DFT results

With GGA-PBEsol, we obtain for Hf₂Ru₆C [Fm3̄m] an average volume per atom of 13.8 Å3/atom.

Calculations on CaLaZnSbO6 [Cm] with r²SCAN yield an average volume per atom of 12.4 Å3/atom.

Calculations on In₂Se [C2/m] with HSE (remark: doubtful: this method may have relaxed the cell to another structure than the given one) yield an average volume per atom of 28.6 Å3/atom.

With r²SCAN, we obtain for LaAu₂Zn₂ [I4/mmm] an average volume per atom of 20.9 Å3/atom.

With PET-MAD-S 1.6 (machine-learned potential), we obtain for ZrVSn [P4/nmm] an average volume per atom of 19.8 Å3/atom.

Calculations on CaPbSe₂ [P4/mmm] with GGA-PBEsol yield an average volume per atom of 27.0 Å3/atom.

With r2SCAN+D3(BJ), we obtain for Hf₂Nb₇ [C2/m] an average volume per atom of 18.5 Å3/atom.

Calculations on TeO3 [P6322] with GGA-PBEsol yield an average volume per atom of 11.1 Å3/atom. Measurements on TeO3 (R-3c) find a volume of 11.35 Å³/atom (diffraction).